- Ga6P5Sb (#8), In_Ga (site 1 of 4), 1 in 18: HSE theoretical max. energy gap near E_F 1.156 eV, theoretical ε(lowest unoccupied) − ε(highest occupied) 1.156 eV
- beta-gallium selenide: HSE06+D3(BJ) theoretical max. energy gap near E_F 1.922 eV, theoretical ε(lowest unoccupied) − ε(highest occupied) 1.922 eV; vs observed: band gap 2.0 eV
- yttrium gallium aluminum nitride (YGaAl6N8) (#111), Vac_N^0 (next to 3 Al and 1 Y), 32-atom cell: r²SCAN (remark: doubtful) theoretical max. energy gap near E_F 0.988 eV
- scheelite-type zirconium silicate, As_O, 1 in 16: N12 (remark: doubtful) theoretical max. energy gap near E_F 1.123 eV; vs observed: undoped ZrSiO4 (phase not stated): band gap 6.5 eV (approximate)
- RaZnPF (P4/nmm), Ba substituting for Ra, 12.5% Ba: HISS+SOC theoretical max. energy gap near E_F 1.322 eV, theoretical ε(lowest unoccupied) − ε(highest occupied) 1.322 eV
- cesium rubidium lanthanum oxide (CsRbLa2O4) (#187), Sr_La, 1 in 8: r²SCAN+D3(BJ) theoretical max. energy gap near E_F 3.445 eV, theoretical ε(lowest unoccupied) − ε(highest occupied) 0.000 eV
- SrAl2Ge2O8 (P-3), Ga substituting for Ge, 25% Ga: r²SCAN theoretical max. energy gap near E_F 4.253 eV, theoretical ε(lowest unoccupied) − ε(highest occupied) 0.000 eV
- Ga6P4AsSb (#6), Te_As, 1 in 4: GGA-PBEsol theoretical max. energy gap near E_F 0.329 eV, theoretical ε(lowest unoccupied) − ε(highest occupied) 0.000 eV
- wolframite-type magnesium tungstate (#13), Cd_W, 1 in 4: HSE theoretical max. energy gap near E_F 1.923 eV, theoretical ε(lowest unoccupied) − ε(highest occupied) 1.001 eV, net spin magnetisation per cell 4 μ_B, highest spin moment of any atom 0.922 μ_B; vs observed: undoped MgWO4 (P2/c): band gap 4.95 eV (77 K, excitation threshold of thermally stimulated luminescence)
- calcium molybdate (#12), Na_Ca (site 1 of 2), 1 in 4: HSE theoretical max. energy gap near E_F 3.310 eV, theoretical ε(lowest unoccupied) − ε(highest occupied) 1.836 eV, net spin magnetisation per cell 1 μ_B, highest spin moment of any atom 0.404 μ_B; vs observed: undoped CaMoO4 (tetragonal scheelite, I41/a): band gap 4.5 eV (single crystal, optical absorption)
- cubic zinc nitride, Ge_Zn, 1 in 24: HSE theoretical max. energy gap near E_F 0.539 eV, theoretical ε(lowest unoccupied) − ε(highest occupied) 0.000 eV; vs observed: Zn3N2 (Ia-3): optical gap 1.28 eV (film, optical transmission)
- Li4SSe (P4/mmm), neutral Se-on-S antisite, 48-atom cell: HSE theoretical max. energy gap near E_F 3.821 eV, theoretical ε(lowest unoccupied) − ε(highest occupied) 3.821 eV
- Mo3S2Se4, Vac_Se^0 (site 1 of 4) in a sheet, 27-atom cell: DFT-LDA theoretical max. energy gap near E_F 0.977 eV, theoretical ε(lowest unoccupied) − ε(highest occupied) 0.977 eV
- tetragonal silver indium sulfide: HSE theoretical max. energy gap near E_F 1.502 eV, theoretical ε(lowest unoccupied) − ε(highest occupied) 1.502 eV; vs observed: band gap 1.9 eV (chalcopyrite, 298 K, low-temperature form)
- orthorhombic copper zinc silicon selenide, Ga_Cu, 1 in 8: HISS theoretical max. energy gap near E_F 1.972 eV, theoretical ε(lowest unoccupied) − ε(highest occupied) 1.972 eV; vs observed: undoped Cu2ZnSiSe4 (wurtz-stannite, Pmn21): band gap 2.15 eV (indirect, E perpendicular to c, extrapolated to 0 K)
- AgGaSe2O8 (#12): GGA-PBEsol theoretical max. energy gap near E_F 0.908 eV, theoretical ε(lowest unoccupied) − ε(highest occupied) 0.908 eV
- Rb2MnSe2 (Ibam): HSE03 (remark: not the ground state) theoretical max. energy gap near E_F 2.360 eV, theoretical ε(lowest unoccupied) − ε(highest occupied) 2.360 eV, highest spin moment of any atom 4.462 μ_B
- Zn5SSe3Te (R3m): HSE theoretical max. energy gap near E_F 1.356 eV, theoretical ε(lowest unoccupied) − ε(highest occupied) 1.356 eV
- lanthanum molybdenum oxide (La2MoO6) (#142), P_O (4-fold site), 1 in 24: r²SCAN theoretical max. energy gap near E_F 1.085 eV, theoretical ε(lowest unoccupied) − ε(highest occupied) 0.000 eV; vs observed: La2MoO6 (I41/acd): optical gap 3.65 eV (at an unstated temperature, by reflection spectroscopy, on a powder)
- Cd7S4Se3 (R3m), neutral Cd vacancy (site 3 of 7), 42-atom cell: r²SCAN theoretical max. energy gap near E_F 1.118 eV, theoretical ε(lowest unoccupied) − ε(highest occupied) 0.000 eV
- calcium vanadium nitride (Ca2VN3) (#36), N_i^0, 36-atom cell: GGA-PBEsol theoretical max. energy gap near E_F 0.700 eV, theoretical ε(lowest unoccupied) − ε(highest occupied) 0.700 eV
- cesium sodium lithium arsenide (Cs2Na3LiAs2) (#6), Pb_Na (next to 3 As, 1 Li and 2 Na), 1 in 12: HISS (remark: doubtful: the moment doesn't fit the electron count, so bands are partly filled on this k-mesh) theoretical max. energy gap near E_F 0.808 eV, theoretical ε(lowest unoccupied) − ε(highest occupied) 0.000 eV, net spin magnetisation per cell 0.750 μ_B, highest spin moment of any atom 0.141 μ_B
- InAl3B2P6 (#1), Vac_B^0 (site 2 of 2), 24-atom cell: HSE theoretical max. energy gap near E_F 0.618 eV, theoretical ε(lowest unoccupied) − ε(highest occupied) 0.000 eV
- Cs3Ca3SeI8 (#8), far pair: r²SCANh theoretical max. energy gap near E_F 2.679 eV, theoretical ε(lowest unoccupied) − ε(highest occupied) 1.604 eV, net spin magnetisation per cell 2 μ_B, highest spin moment of any atom 0.734 μ_B
- beryllium mercury telluride (BeHg3Te4) (#121), Au_Hg (site 2 of 2), 1 in 12: HSE theoretical max. energy gap near E_F 0.667 eV, theoretical ε(lowest unoccupied) − ε(highest occupied) 0.000 eV
- silver manganese oxide (AgMnO2) (#12): PBE0-1/3 (remark: not the ground state) theoretical max. energy gap near E_F 3.365 eV, theoretical ε(lowest unoccupied) − ε(highest occupied) 3.365 eV, highest spin moment of any atom 3.813 μ_B; vs observed: band gap 1.43 eV (powder, indirect optical transition)
- Cd3Zn2S2Te3 (#8), Vac_S^0 (next to 3 Cd and 1 Zn), 30-atom cell: Hartree-Fock theoretical max. energy gap near E_F 6.653 eV, theoretical ε(lowest unoccupied) − ε(highest occupied) 6.653 eV
- tricalcium aluminate (#139), Se_O (next to 1 Al), 1 in 30: r²SCAN+D3(BJ)-ATM theoretical max. energy gap near E_F 3.268 eV, theoretical ε(lowest unoccupied) − ε(highest occupied) 3.268 eV
- rhombohedral lanthanum aluminate: PBE0 theoretical max. energy gap near E_F 6.266 eV, theoretical ε(lowest unoccupied) − ε(highest occupied) 6.266 eV; vs observed: band gap 5.6 eV (single crystal, optical measurement)
- BaSrPtO3 (C2/m), P substituting for O (site 2 of 3), 1 in 18: CAM-B3LYP theoretical max. energy gap near E_F 3.991 eV, theoretical ε(lowest unoccupied) − ε(highest occupied) 3.991 eV, net spin magnetisation per cell 1 μ_B, highest spin moment of any atom 0.359 μ_B
- orthorhombic silver aluminate: optB86b-vdW theoretical max. energy gap near E_F 0.845 eV, theoretical ε(lowest unoccupied) − ε(highest occupied) 0.845 eV; vs observed: band gap 2.95 eV (orthorhombic β)
- SrPSe3 (#14): RS-DDH theoretical max. energy gap near E_F 3.576 eV, theoretical ε(lowest unoccupied) − ε(highest occupied) 3.576 eV